Computed values

With r²SCAN+rVV10, we obtain for the YTlO2Br2 (001) surface (P2_1/m) a semilocal ionisation energy of 7.65 eV and a semilocal electron affinity of 5.84 eV.
With r²SCAN+rVV10, we obtain for the (110) surface of CuBS2 (I-42d) a semilocal ionisation energy of 5.33 eV and a semilocal electron affinity of 3.43 eV.
Calculations on the (110) surface of half-Heusler HfCoSb (F-43m) with r²SCAN+rVV10 yield a semilocal ionisation energy of 4.52 eV and a semilocal electron affinity of 3.22 eV.
With r²SCAN+rVV10, we obtain for the (0001) surface of LiBiMgCl6 (P312) (against: GaAs) a semilocal ionisation energy of 7.89 eV and a semilocal electron affinity of 3.84 eV.
With r²SCAN+rVV10, we obtain for the InZnIO6 (0001) surface (P312) (atoms: as cut) a semilocal ionisation energy of 6.33 eV and a semilocal electron affinity of 5.19 eV.
With r²SCAN+rVV10, we obtain for the PdLi2Cl6 (100) surface (C2) (atoms: as cut) a semilocal ionisation energy of 7.92 eV and a semilocal electron affinity of 6.44 eV.
With r²SCAN+rVV10, we obtain for the ordered ZnTe0.5Se0.5 (100) surface (P-4m2) a semilocal ionisation energy of 5.50 eV and a semilocal electron affinity of 3.99 eV.
In experiments on GaS (P63/mmc), the ionisation energy is 6.5 eV (ultraviolet photoemission in ultrahigh vacuum). With r²SCAN+rVV10, we obtain for the GaS (0001) surface (R3m) a semilocal ionisation energy of 5.63 eV and a semilocal electron affinity of 3.92 eV.